| compound | symmetry | system | method | remark | result | lab value |
|---|---|---|---|---|---|---|
| Ag2V9O19 | C2/m | - | r2SCAN meta-GGA | - | maximum atom-resolved spin moment 1.390 μB | - |
| SbTiNbO6 | P-1 | -0.5% isotropic strain within the (001) plane | r2SCAN meta-GGA | doubtful | effective mass of electrons 2.19 m0 | - |
| ScLuGa2O6 | P-3m1 | - | DFT (PBE) | - | calculated energy band gap 2.55 eV | - |
| Mg2ZnO3 | P3m1 | P3m1 order with 17% unlike pairs | DFT-LDA | - | mean atomic volume 11.5 A^3/atom | - |
| HInO2 | Pmn2_1 | -1.2% isotropic strain within the (001) plane | DFT (PBE) | - | effective mass of electrons 0.23 m0 | - |
| BaSrHfRuO6 | F-43m | - | MACE-MPA-0 (machine-learned potential) | - | G_VRH 80.32 GPa; E_Hill 207.7 GPa; elastic stiffness coefficient c11 296.6 GPa; elastic stiffness coefficient c12 102.3 GPa; elastic stiffness coefficient c44 70.70 GPa; polycrystalline Poisson's ratio ν (Hill average) 0.293 | - |
| Mo2Ir | Fm-3m | - | r2SCAN meta-GGA | doubtful: it includes the strain energy of another functional's geometry | ΔEf 0.54 eV/atom | - |
| Na3CoO3 | I-43m | under uniaxial strain of -2.25% in the [001] direction | DFT (PBE) | - | maximum atom-resolved spin moment 2.669 μB; E_strained − E_unstrained 1.441 meV per atom; applied uniaxial stress (σ > 0 for tension) -1.235 GPa | - |
| In4AlSb5 | Imm2 | P = 0.5 GPa | DFT (PBE) | doubtful: the gap is so narrow that the bands may be crossed or inverted | calculated min. direct gap 0.102 eV | - |
| Ga5P3As2 | R3m | -2.25% biaxial strain in the (0001) plane, other dimensions held | r2SCAN meta-GGA | - | calculated energy band gap 1.40 eV | unstrained GaAs0.4P0.6 (alloy, F-43m): band gap 2.1 eV (300 K) |
| FeReVO6 | P4_2nm | - | PBE+U | - | lattice constant a 4.711 Å; lattice parameter c 9.129 Å | - |
| BN | F-43m | - | DFT (PBEsol) | - | calculated energy band gap 4.30 eV | band gap 6.4 eV (zincblende, 300 K, indirect) |
| MoCo2 | Fd-3m | - | PET-OMat-S (machine-learned potential) | - | softest optical mode frequency at q = 0 (negative if unstable) -43.05 cm-1 | - |
| InGa3Al2N6 | P3m1 | +1.2% isotropic strain within the (0001) plane | DFT (PBE) | - | hole effective mass mh* harmonically averaged over directions 0.609 m0; E_strained − E_unstrained 3.699 meV per atom; mean biaxial stress (tension positive) 4.142 GPa | - |
| Mn5Si3-type Y5Si3 | - | [0001] axis strained by -1.5%, remaining dimensions unchanged | DFT-LDA | - | average DOS within approximately ±0.4 eV of the Fermi level 0.687 states/eV per atom | - |
| PtNiGeSi | P4mm | - | SevenNet-0 (machine-learned potential) | - | ΔEf -0.38 eV/atom | - |
| double perovskite Ba2ScNbO6 | - | +0.8% isotropic strain within the (001) plane | DFT (PBEsol) | - | softest optical mode frequency at q = 0 (negative if unstable) 81.03 cm-1; average high-frequency dielectric constant 5.249; orientationally averaged refractive index in the long-wavelength limit 2.291; signed birefringence (nε − nω) 0.007 | - |
| CdHg2Te3 | Imm2 | - | B3LYP | - | calculated energy band gap 0.77 eV | - |
| MnFeCo2Ni4 | Pmm2 | +4.5% shear deformation between [010] and [001] | r2SCAN meta-GGA | - | average DOS within approximately ±0.2 eV of the Fermi level 0.612 states/eV per atom; spin polarization near EF -53.78 %; maximum atom-resolved spin moment 3.395 μB | - |
| YNi2Si2 | I4/mmm | under uniaxial strain of +2% in the [001] direction | r2SCAN meta-GGA | - | average DOS within approximately ±0.2 eV of the Fermi level 0.627 states/eV per atom | - |
| MgZnO2 | R-3m | -2.4% isotropic strain within the (0001) plane | revPBE | - | calculated energy band gap 2.50 eV | Mg0.5Zn0.5O (alloy): band gap 4.5 eV (film) |
| α-LiGaO2 | R-3m | - | HSE06@PBE | - | calculated energy band gap 5.40 eV | LiGaO2 (Pna21): band gap 5.6 eV (powder, optical band gap) |
| GaAl2PAs2 | I-4m2 | - | PBE+D3(BJ) | - | ΔEf -0.42 eV/atom | - |
| CaGa2P2 | P6_3/mmc | - | DFT (PBE) | - | softest optical mode frequency at q = 0 (negative if unstable) 55.58 cm-1 | - |
| SnSiO4 | P2 | - | DFT (PBE) | doubtful: it includes the strain energy of another functional's geometry | ΔEf -1.98 eV/atom | - |
| Cs2AgYCl6 | Fm-3m | - | PET-OMat-S (machine-learned potential) | - | ΔEf -2.04 eV/atom | - |
| Sn2Te2SeS | Pm | - | DFT (PBE) | - | mean atomic volume 31.2 A^3/atom | - |
| MoP (molybdenum monophosphide) | P6_3/mmc | - | PBEsol+SOC | - | average DOS within approximately ±0.2 eV of the Fermi level 0.414 states/eV per atom; avg. Fermi velocity vF 6.118 10⁵ m/s | - |
| 1T-niobium(IV) telluride | P-3m1 | -3% isotropic strain within the (0001) plane | PBE+D3(BJ) | - | average DOS within approximately ±0.2 eV of the Fermi level 0.719 states/eV per atom; avg. Fermi velocity vF 4.507 10⁵ m/s; E_strained − E_unstrained 18.99 meV per atom; mean biaxial stress (tension positive) -4.102 GPa | - |
| VMoN2 | P-6m2 | - | PET-OMAD-S (machine-learned potential) | - | mean atomic volume 9.1 A^3/atom | - |
| TaMoCo4 | F-43m | - | DFT (PBE) | - | ρ_calc 11.51 g/cm3; ⟨dNN⟩ 2.488 Å; lattice constant a 6.664 Å; mean distance between the molybdenum site and the 16 closest atoms 2.793 Å | - |
| ε-iron monosilicide | - | +2% isotropic strain within the (111) plane | DFT (PBE) | without LO-TO splitting | maximum zone-center phonon frequency (no LO-TO splitting) 461 cm-1 | unstrained FeSi (cubic B20, P213): highest zone-centre phonon 436 cm⁻¹ (Raman scattering) |